When TaNbO₅ (#26) ((001) in-plane biaxial strain of -0.75%) is calculated with PBE0@PBE, the calculated band gap is 5.4 eV.
When VMoGe₄ (#11) is calculated with DFT-PBEsol, the density of states within about 0.4 eV of the Fermi level is 0.431 states/eV per atom.
When unstrained SiBr4 (P21/c) is measured, the volume is 33.91 Å³/atom (147 K, diffraction). When SiBr4 (P21/c) (+1% biaxial strain in the (100) plane) is calculated with rev-vdW-DF2, the volume is 33 Å³ per atom.
Experimentally, Si0.5Ge0.5 (alloy, amorphous) has an optical gap of 1.43 eV (film, hydrogenated a-Si,Ge:H, about 50 at.% Ge, magnetron sputtered, Tauc plot). When ordered Si₀.₅Ge₀.₅ (#194) is calculated with r²SCAN+rVV10, the calculated band gap is 0.0 eV.
When NbP (F-43m) is calculated with DFT (r2SCAN), the energy of formation is -0.2 eV per atom.
We ran DFT-PBE on NaTl-type LiCd (#227) and found that its energy of formation is -0.3 eV per atom.
We ran DFT-PBE on MgZn4S5 (R3m) and found that its energy of formation is -0.9 eV per atom.
When NaCuHBr₂ (#47) (under 5 GPa) is calculated with DFT-PBEsol, the density of states within about 0.2 eV of the Fermi level is 0.270 states/eV per atom.